Calculated properties

Hf2NbNi4Ge4 [#71] by DFT (r2SCAN) => volume per atom 14 A^3/atom
C4H10N2O4 [Pccn] by rVV10 => volume per atom 8 A^3/atom [measured: volume 8.60 Å³/atom (293 K, diffraction)]
La6InSn2 [P-62m] by vdW-DF3-opt1 (remark: doubtful: it includes the strain energy of another functional's geometry) => ΔE_f -0.5 eV per atom
Mn2CoGe [F-43m] by DFT (r2SCAN) => volume per atom 13 A^3/atom
CoIrNiSi6 [#156] by MACE-MPA-0 (machine-learned potential) => volume per atom 14 A^3/atom
Li3GaN2 [#206] by DFT (r2SCAN) => average electron effective mass 0.34 m_e
Zn3CuS4 [#215], +2% uniaxial deformation along [111] by v2-sregTM => density of states N(E) averaged over approximately E_F ± 0.2 eV 0.634 states/eV per atom
MgMnPd2 [R-3m] by DFT (PBEsol) => volume per atom 15 A^3/atom
MgLi2SiS4 [#5] by B3LYP => strong optical absorption onset E_onset at 10 μm⁻¹ 5.757 eV, reflectance R at λ = 589 nm 12.31 %, optical constant n at 589 nm 2.081, extinction coefficient at 589 nm 0.000, optical constant n at 193 nm 3.091, extinction coefficient at 193 nm 0.512
ordered TaPtGe0.5Si0.5 [#26] by MACE-MPA-0 (machine-learned potential) => volume per atom 16 A^3/atom
MgMo5Se8 [#216] by DFT (r2SCAN) => Poisson's ratio (Hill) 0.365, polycrystalline longitudinal sound velocity 4.900 km s⁻¹, transverse acoustic velocity v_T in polycrystalline form 2.260 km s⁻¹, elastic Debye temperature θ_D 272.3 K
Mg2Ta3O8 [C2/m] by DFT (r2SCAN) => ΔE_f -2.8 eV per atom